Calculated properties

HSE06 hybrid DFT run on Ag7In in Fm-3m finished: E_f = -0.04 eV atom⁻¹
r2SCAN meta-GGA run on TeO2 (tellurium dioxide) in C2 (remark: doubtful: it relaxed to a cell whose proportions differ from the given one's by over 8%) finished: low-frequency dielectric constant = 17.4 [expt.: TeO2 (P41212): static permittivity = 23.4 (single crystal, 298 K)]
r2SCAN+D3(BJ) run on ThNI in P4/nmm (remark: without LO-TO splitting) finished: maximum zone-center phonon frequency (no LO-TO splitting) = 573 cm-1
r2SCAN meta-GGA run on xenotime-type lutetium phosphate, pressure: 4 GPa finished: computed E_g^dir = 7.069 eV [expt.: LuPO4 (I41/amd) at ambient pressure: optical gap = 8.6 eV (host exciton creation energy)]